Calculated properties

Sn2Te3 (space group P-3m1) was studied in DFT-LDA (remark: without LO-TO splitting), where its highest Γ-point phonon frequency equals 166 cm^-1.

CrIr$_3$Ni$_3$V (space group P$\bar{6}$m2, no. 187) was studied in DFT (PBEsol) (remark: without LO-TO splitting), where its highest Γ-point phonon frequency equals 274 cm^-1.

AlNi$_2$ (space group Cmc2$_1$, no. 36) was studied in r2SCAN meta-GGA (remark: without LO-TO splitting), where its highest Γ-point phonon frequency equals 369 cm^-1.

Within r2SCAN meta-GGA, IrLiTe$_2$ (space group P$\bar{3}$m1, no. 164) (remark: without LO-TO splitting) is found to have a highest Γ-point phonon frequency of 250 cm^-1.

As$_2$BaCaSr (space group Cmc2$_1$, no. 36) was studied in r2SCAN meta-GGA (remark: without LO-TO splitting), where its highest Γ-point phonon frequency equals 241 cm^-1.

BiSbSeTe$_2$ (space group P2/m, no. 10) (+1.5% uniaxial strain along [010]) was studied in PET-OMAD-S+D3(BJ) (machine-learned potential) (remark: without LO-TO splitting), where its highest Γ-point phonon frequency equals 162 cm^-1.

SSe$_5$Zr$_3$ (space group P3m1, no. 156) (at 4 GPa) was studied in PET-OMAD-S+D3(BJ) (machine-learned potential) (remark: without LO-TO splitting), where its highest Γ-point phonon frequency equals 346 cm^-1.

Au$_5$Cu (space group P4/mmm, no. 123) was studied in EAM (force field) (remark: without LO-TO splitting), where its highest Γ-point phonon frequency equals 178 cm^-1.

Ruddlesden-Popper MnO$_4$Sr$_2$ (+2.4% biaxial strain in the (100) plane) was studied in DFT (PBEsol) (remark: not the ground state; without LO-TO splitting), where its highest Γ-point phonon frequency equals 530 cm^-1.

Within r2SCAN+D4, MgAsO3 (space group R-3) (remark: without LO-TO splitting) is found to have a highest Γ-point phonon frequency of 698 cm^-1.

Within DFT (PBEsol), In2Al4N3P3 (space group P3m1) (remark: without LO-TO splitting) is found to have a highest Γ-point phonon frequency of 691 cm^-1.

Within rVV10, VPb2I6 (space group C2/m) (remark: without LO-TO splitting) is found to have a highest Γ-point phonon frequency of 178 cm^-1.

Within r2SCAN meta-GGA, RbMgAuTe2 (space group Cmme) (remark: without LO-TO splitting) is found to have a highest Γ-point phonon frequency of 286 cm^-1.

TiAuZnAl (space group Pmmm) was studied in SG4 (remark: without LO-TO splitting), where its highest Γ-point phonon frequency equals 338 cm^-1.

famatinite (Cu$_3$S$_4$Sb) (+2% uniaxial strain along [100]) was studied in SevenNet-l3i5 (machine-learned potential) (remark: without LO-TO splitting), where its highest Γ-point phonon frequency equals 304 cm^-1. Experiment gives Cu3S4Sb (I-42m) a highest zone-centre phonon of 344 cm⁻¹ (film, Raman).

Within DFT-LDA, I$_5$K$_2$P (space group I4mm, no. 107) (remark: without LO-TO splitting) is found to have a highest Γ-point phonon frequency of 332 cm^-1.

TlCd2BO3BrCl (space group R3) was studied in Hartree-Fock (remark: without LO-TO splitting), where its highest Γ-point phonon frequency equals 1318 cm^-1.

Within DFT (PBEsol), Ag$_2$GaSiSr (space group I4mm, no. 107) (remark: without LO-TO splitting) is found to have a highest Γ-point phonon frequency of 300 cm^-1.

O$_8$TiW$_2$ (space group P$\bar{3}$m1, no. 164) (on the lattice of HfW2O8) was studied in HSE06+D3 (remark: without LO-TO splitting), where its highest Γ-point phonon frequency equals 1042 cm^-1.

GeNi (space group Pmmn, no. 59) was studied in PET-MAD-S 1.6 (machine-learned potential) (remark: without LO-TO splitting), where its highest Γ-point phonon frequency equals 257 cm^-1.

CaZrN2 (space group R-3m) (at 8 GPa) was studied in DFT (PBEsol) (remark: without LO-TO splitting), where its highest Γ-point phonon frequency equals 631 cm^-1.

Within r2SCAN meta-GGA, ordered Mg$_{0.2}$Cd$_{0.4}$Zn$_{0.4}$S (space group Imm2, no. 44) (+1% biaxial strain in the (001) plane) (remark: without LO-TO splitting) is found to have a highest Γ-point phonon frequency of 382 cm^-1.

Within PET-OMAD-S (machine-learned potential), Ag$_6$In$_3$Nb$_2$Ta (space group Cmmm, no. 65) (remark: doubtful: the cell isn't fully relaxed; without LO-TO splitting) is found to have a highest Γ-point phonon frequency of 191 cm^-1.

Within DFT (PBEsol), BiNbTi$_2$ (space group P4/mmm, no. 123) (remark: without LO-TO splitting) is found to have a highest Γ-point phonon frequency of 246 cm^-1.

CdZnSn2As4 (space group I-4) (at 4.5 GPa) was studied in DFT (PBEsol) (remark: without LO-TO splitting), where its highest Γ-point phonon frequency equals 255 cm^-1.

TaWSe3Te (space group P3m1) (-1.5% biaxial strain in the (0001) plane) was studied in r2SCAN+rVV10 (remark: without LO-TO splitting), where its highest Γ-point phonon frequency equals 299 cm^-1.

Within DFT (PBEsol), Zr3SiSe (space group Cmcm) (+2.4% biaxial strain in the (001) plane) (remark: without LO-TO splitting) is found to have a highest Γ-point phonon frequency of 348 cm^-1.

Within DFT (PBEsol), Cr$_2$MnMo$_3$V$_6$ (space group Cmmm, no. 65) (remark: without LO-TO splitting) is found to have a highest Γ-point phonon frequency of 338 cm^-1.

Within r2SCAN meta-GGA, BiF$_5$Ge (space group C2/c, no. 15) (on the lattice of SnBiF5) (remark: doubtful: it relaxed to a cell whose proportions differ from the given one's by over 8%; without LO-TO splitting) is found to have a highest Γ-point phonon frequency of 498 cm^-1.

Within HSE06 hybrid DFT, Al4NP2Sb (space group P-4m2) (+1.6% biaxial strain in the (110) plane) (remark: without LO-TO splitting) is found to have a highest Γ-point phonon frequency of 501 cm^-1.

Within PET-OMat-S (machine-learned potential), CuNiScZn (space group F$\bar{4}$3m, no. 216) (remark: without LO-TO splitting) is found to have a highest Γ-point phonon frequency of 256 cm^-1.

CdInSb (space group P6$_3$mc, no. 186) was studied in PET-MAD-S 1.6 (machine-learned potential) (remark: without LO-TO splitting), where its highest Γ-point phonon frequency equals 125 cm^-1.